WCrO6 (Cmm2) (on the lattice of WMoO6) was studied in PBE (remark: doubtful), where its direction-averaged hole mass mh (harmonic mean) equals 2.521 mₑ. YScIn2N4 (Cm) was studied in GLLB-SC, where its direction-averaged hole mass mh (harmonic mean) equals 0.688 mₑ. Within PBEsol, a 2D sheet of indium(II) selenide (InSe) is found to have a direction-averaged hole mass mh (harmonic mean) of 3.773 mₑ. Within PBE, ordered Mg0.4Cd0.2Hg0.4Te (I-4m2) (-1.5% biaxial strain in the (110) plane) is found to have a direction-averaged hole mass mh (harmonic mean) of 0.174 mₑ. Mg3Be3Zn2S8 (C2/m) was studied in WC, where its direction-averaged hole mass mh (harmonic mean) equals 0.783 mₑ. ordered Ba0.5Sr0.5TiO3 (R3m) was studied in PBEsol (remark: doubtful), where its direction-averaged hole mass mh (harmonic mean) equals 1.310 mₑ. Within PBE, ordered K1.5Na0.5TeO3 (P-3) is found to have a direction-averaged hole mass mh (harmonic mean) of 2.048 mₑ. Within PBE, Sr4ZrO6 (R-3c) (remark: doubtful) is found to have a direction-averaged hole mass mh (harmonic mean) of 1.458 mₑ. Pb3MgSnS5 (I4mm) (+2% biaxial strain in the (100) plane) was studied in PBEsol (remark: doubtful: the gap is so narrow that the bands may be inverted), where its direction-averaged hole mass mh (harmonic mean) equals 0.249 mₑ. Within LDA, ordered Cd0.5Zn0.5Ga2O4 (F-43m) (-1.2% biaxial strain in the (110) plane) (remark: doubtful) is found to have a direction-averaged hole mass mh (harmonic mean) of 1.866 mₑ. tetragonal perovskite barium metatitanate (+1% uniaxial strain along [100]) was studied in GLLB-SC (remark: doubtful), where its direction-averaged hole mass mh (harmonic mean) equals 1.474 mₑ. ordered Sc0.4In0.4Ga0.2N (R3m) (+1.5% biaxial strain in the (0001) plane) was studied in TPSS, where its direction-averaged hole mass mh (harmonic mean) equals 0.690 mₑ. BaSrZr2O6 (P4/mmm) was studied in PBE (remark: doubtful), where its direction-averaged hole mass mh (harmonic mean) equals 1.225 mₑ. Within BLYP, LiBiO2 (R-3m) is found to have a direction-averaged hole mass mh (harmonic mean) of 1.263 mₑ. Within r2SCAN, ordered PbHf0.5Ti0.5O3 (Fm-3m) is found to have a direction-averaged hole mass mh (harmonic mean) of 0.474 mₑ. Pb3ZrTi2O9 (Cm) was studied in WC, where its direction-averaged hole mass mh (harmonic mean) equals 0.523 mₑ. Within SCAN, GeSiO4 (Cmmm) is found to have a direction-averaged hole mass mh (harmonic mean) of 1.287 mₑ. Within r2SCAN, MgAgAs-type LuNiSb is found to have a direction-averaged hole mass mh (harmonic mean) of 0.211 mₑ. Experimentally, it has a hole mass of 1.2 m_e (300 K, density-of-states mass). Within PBE+U, PbGeTi2O6 (P4/mmm) (on the lattice of PbGeHf2O6) (remark: doubtful) is found to have a direction-averaged hole mass mh (harmonic mean) of 1.178 mₑ. KLaTi2O6 (P4/mmm) (-1.5% biaxial strain in the (100) plane) was studied in PBE (remark: doubtful), where its direction-averaged hole mass mh (harmonic mean) equals 1.131 mₑ. AlPb2NbO6 (Pmm2) (on the lattice of ScPb2NbO6) was studied in PBEsol, where its direction-averaged hole mass mh (harmonic mean) equals 0.642 mₑ. alpha-divanadium pentoxide (-1.5% biaxial strain in the (100) plane) was studied in LDA (remark: doubtful: it relaxed to a cell whose proportions differ from the given one's by over 8%), where its direction-averaged hole mass mh (harmonic mean) equals 1.690 mₑ, its E_strain equals 3.332 meV atom⁻¹ and its average in-plane normal stress (+ tensile, − compressive) equals -2.930 GPa. Ba2YNbO6 (Fm-3m) was studied in PBE, where its direction-averaged hole mass mh (harmonic mean) equals 1.310 mₑ. Within r2SCAN+D3(BJ), Ga2AlAs3 (P3m1) is found to have a direction-averaged hole mass mh (harmonic mean) of 0.177 mₑ.